First-principles data

CuAu-ordered GaAlN₂ by r2SCAN -> heat of formation -1.17 eV atom⁻¹
Sc2Cd3SnO8 (space group Cm) by r2SCAN -> calculated Eg^dir 1.646 eV
A-La₂O₃, -0.5% isotropic strain within the (0001) plane by PBE -> lowest ω_opt(Γ) (< 0 if imaginary) 97.64 cm-1, direction-averaged optical dielectric constant 4.747; vs expt.: unstrained La2O3 (P-3m1): electronic permittivity = 4 (refractive index squared)
rhombohedral Mg₂SSe (space group R3m) by PBEsol -> atomic volume 24.3 Å³/atom
tetragonal Fe₅Co₃Pt₂ (space group P4/mmm) by PW91 -> D(E) averaged from about 0.2 eV below to about 0.2 eV above EF 0.690 states/eV per atom, spin polarization around the Fermi energy -56.35 %, largest single-site spin moment (m_max) 3.057 μ_B
hcp Co (space group P6₃/mmc), +1.6% isotropic strain within the (0001) plane by AM05 -> lowest ω_opt(Γ) (< 0 if imaginary) 162.6 cm-1
orthorhombic Y₂PF₃ (space group Cmmm), under 4 GPa pressure by HSE06@PBE -> calculated Eg^dir 1.898 eV
AuCu3-type YSn₃ (space group Pm3̄m) by PBE -> bulk modulus 57 GPa
orthorhombic Sn₂SSe (space group Pmn2₁), -1.5% isotropic strain within the (010) plane by LDA (remark: doubtful: the gap is so narrow that the bands may be inverted) -> harmonic average of the effective mass of holes over crystal directions 0.203 m_0
orthorhombic CoPt₂NiAl₄ (space group Amm2), +3% isotropic strain within the (001) plane by PBEsol -> lattice parameter along the a axis 4.395 Å, lattice constant b 5.782 Å, c lattice constant 8.441 Å, theoretical density 9.533 g/cm^3, mean nearest-neighbour (NN) spacing 2.503 Å, smallest first-neighbour distance of aluminum 2.477 Å
tetragonal ZrNbCN (space group P4mm), [001] axis strained by +3%, remaining dimensions unchanged by revPBE -> calculated Eg 0.00 eV
trigonal Ga₅Al₃S₈ (space group P3m1), at the lattice parameters of Ga₅Al₃Se₈ by r2SCAN -> harmonic average of the effective mass of holes over crystal directions 1.462 m_0
ε-InSe, -1.5% isotropic strain within the (0001) plane by PBE+D3(BJ) -> lowest ω_opt(Γ) (< 0 if imaginary) 19.35 cm-1
orthorhombic CdBe₃S₂Te₂ (space group Cmm2) by SevenNet-0 (machine-learned potential) -> heat of formation -0.54 eV atom⁻¹
Fe3Pd (space group Pm-3m) by LDA (remark: not the ground state; doubtful: the cells may be in different spin or electronic states, so their differences needn't come from the stated change) -> magnetization M 1.19 Bohr magnetons per atom
IrNiGeSi (space group Pm) by PBEsol -> heat of formation -0.51 eV atom⁻¹
ScGe2SbTe5 (space group P3m1) by r2SCANh -> calculated Eg^dir 0.722 eV
WZ InAs by PBEsol+D3(BJ) -> atomic volume 27.3 Å³/atom; vs expt.: InAs (F-43m): volume = 27.79 Å³/atom (diffraction)
RuFeCTe, 2D slab by PBEsol -> D(E) averaged from about 0.2 eV below to about 0.2 eV above EF 0.798 states/eV per atom, spin polarization around the Fermi energy -24.39 %, largest single-site spin moment (m_max) 1.216 μ_B
trigonal In₃GaTeSe₃ (space group P3m1), uniaxial [11̄00] strain of -3.6% by PBE+D3(BJ) -> calculated Eg 0.00 eV
orthorhombic TaTi₃Si₄ (space group Pmmm), +1.6% isotropic strain within the (001) plane by LDA -> D(E) averaged from about 0.2 eV below to about 0.2 eV above EF 0.611 states/eV per atom, elastic strain energy 3.563 meV/atom, avg. in-plane stress (+ = tension) 2.522 GPa
CdZn7S6Te2 (space group P3m1), +1% biaxial strain in the (11-20) plane by PBEsol -> lattice parameter along the a axis 3.975 Å, c lattice constant 26.23 Å, theoretical density 4.750 g/cm^3, mean nearest-neighbour (NN) spacing 2.376 Å, smallest first-neighbour distance of zinc 2.312 Å, longest center-to-vertex distance in the Zn coordination polyhedron 2.637 Å
cubic Ba₂FeNbO₆ (space group Fm3̄m) by SCAN (remark: doubtful: it includes the strain energy of another functional's geometry) -> ΔE relative to P4/mmm -32.96 meV/atom
trigonal TiSiC₂ (space group P3m1) by MACE-MPA-0 (machine-learned potential) -> bulk modulus 171 GPa
calcite-type ScBO₃ by PBEsol -> lowest ω_opt(Γ) (< 0 if imaginary) 175.2 cm-1, direction-averaged optical dielectric constant 3.954, static refractive index n(0) averaged over directions 1.988, linear birefringence (e-ray index minus o-ray index) -0.095; vs expt.: refractive index = 1.872 (at 589 nm, greatest principal value, handbook value in mineralogists' notation)
orthorhombic TiNbGeSi₃ (space group C222) by r2SCAN+rVV10 -> D(E) averaged from about 0.4 eV below to about 0.4 eV above EF 0.268 states/eV per atom
trigonal Ga₄SeS₃ (space group P3m1), +0.5% isotropic strain within the (0001) plane by PBE+D3(BJ) -> atomic volume 22.4 Å³/atom
hexagonal InAlO₃ (space group P6₃/mmc) by PET-OMat-S (machine-learned potential) -> lowest ω_opt(Γ) (< 0 if imaginary) 91.45 cm-1
palmierite-type Sr₃V₂O₈, [0001] axis strained by +2.4%, remaining dimensions unchanged by LDA -> direction-averaged optical dielectric constant 3.878, static refractive index n(0) averaged over directions 1.969, linear birefringence (e-ray index minus o-ray index) 0.009
α-BeCl2 (space group Ibam) by MACE-MPA-0+D3(BJ) (machine-learned potential) -> lowest ω_opt(Γ) (< 0 if imaginary) 63.29 cm-1
orthorhombic B₂NP (space group Ima2) by r2SCAN (remark: doubtful: it includes the strain energy of another functional's geometry) -> ΔE relative to the R3m configuration -12.85 meV/atom
WMoN2 (space group P63/mmc), +3% biaxial strain in the (0001) plane by PBEsol -> D(E) averaged from about 0.2 eV below to about 0.2 eV above EF 0.383 states/eV per atom, elastic strain energy 39.77 meV/atom, avg. in-plane stress (+ = tension) 20.48 GPa